Simulation summary

| formula | space group | theory | calculated band gap [eV] | lab value |
|---|---|---|---|---|
| In₂HfO₃ | Pnma | r2SCAN+rVV10 | 1.3 | - |
| β-V2O5 | P21/m | DD-RSH-CAM | 3.8 | V2O5 (orthorhombic alpha-V2O5, Pmmn): optical gap 2.47 eV (powder, UV-Vis absorption) |
| KGd₃O₄Br₂ | P4/mmm | r2SCAN+rVV10 | 1.9 | - |
| BaW₆O₁₂ | R3̄ | DFT-HSE06 | 2.9 | - |
| Sc₃AsS₃ | Pm3̄m | DFT-HSE06 | 0.5 | - |
| Zr₄Pb₂C₃ | P3̄m1 | r2SCAN+rVV10 | 0.0 | - |
| ScAu₃Zn₂ | P3̄m1 | DFT-r2SCAN | 0.0 | - |
| K₇Ga₉S₁₆ | P1 | r2SCAN+rVV10 | 2.9 | - |
| Li17Zr9N17 | Cm | DFT-r2SCAN | 1.0 | - |
| NiSbAs | P2₁3 | DFT-r2SCAN | 0.0 | - |
| CoGe₂O₆ | P4₂/mnm | DFT-HSE06 | 1.9 | - |
| L10 TaIr | - | DFT-r2SCAN | 0.0 | - |
| TiSn₄O₆ | P4̄2₁c | DFT-HSE06 | 1.9 | - |
| ordered Cd₀.₈Zn₀.₂S | R3m | DFT-HSE06 | 2.2 | - |
| ordered In₁.₅Ga₀.₅O₃ | Ia3̄ | r2SCAN+rVV10 | 1.8 | - |
| KMg₂BiTe | Pnma | HSE06+D3 | 1.5 | - |
| Li₇BiSe₂ | Immm | DFT-HSE06 | 1.5 | - |
| LiSiC | P3̄m1 | HSE06 with spin-orbit coupling | 0.0 | - |
| Cu2ZnSnTeSe3 | Cm | r2SCAN+rVV10 | 0.0 | - |
| In2VO4(AsO4) | Pmmn | DFT-HSE06 | 4.1 | - |
| GaSe (gallium(II) selenide) | C2/c | DFT-HSE06 | 0.9 | GaSe (phase not stated): band gap 2.0 eV |
| Ca₃Al₂Hf₂SiO₁₂ | I4₁/acd | DFT-HSE06 | 6.3 | - |
| Bi2O3 | C2 | DFT-HSE06 | 3.5 | Bi2O3 (α): band gap 2.85 eV (indirect) |
| BaAg2GeS4 | I-42m | r2SCANh | 1.7 | optical gap 2.02 eV (at room temperature, by diffuse reflectance, on a polycrystalline sample) |